Computed values

With DFT-r2SCAN, we obtain for Bi1 Ga1 Se4 in No. 65 a formation energy of -0.05 eV per atom.
With r2SCAN+D4, we obtain for Cd2Zn3S4Se in I-4m2 a formation energy of -0.92 eV per atom.
Calculations on Cd3 Hg4 Se2 Te5 in No. 160 with DFT-HSE06 yield a formation energy of -0.43 eV per atom.
With DFT-PBEsol, we obtain for C1 Mo1 N4 Nb4 in No. 156 a formation energy of -0.98 eV per atom.
With PET-MAD-S 1.6 (machine-learned potential), we obtain for PbCdSn2Se4 in C2/m a formation energy of -0.53 eV per atom.
With DFT-HSE06, we obtain for Zn2TiO4 in Imma a formation energy of -2.23 eV per atom. In the lab, Zn2TiO4 (Fd-3m) shows a formation enthalpy of -1650 kJ/mol (298 K, experimental value quoted from Kubaschewski's tables).
Calculations on Fe1 In1 Rh2 in No. 123 with AM05 (remark: doubtful: it includes the strain energy of another functional's geometry) yield a formation energy of -0.18 eV per atom.
Calculations on As1 Ca1 Li1 in No. 187 with DFT-r2SCAN yield a formation energy of -1.08 eV per atom.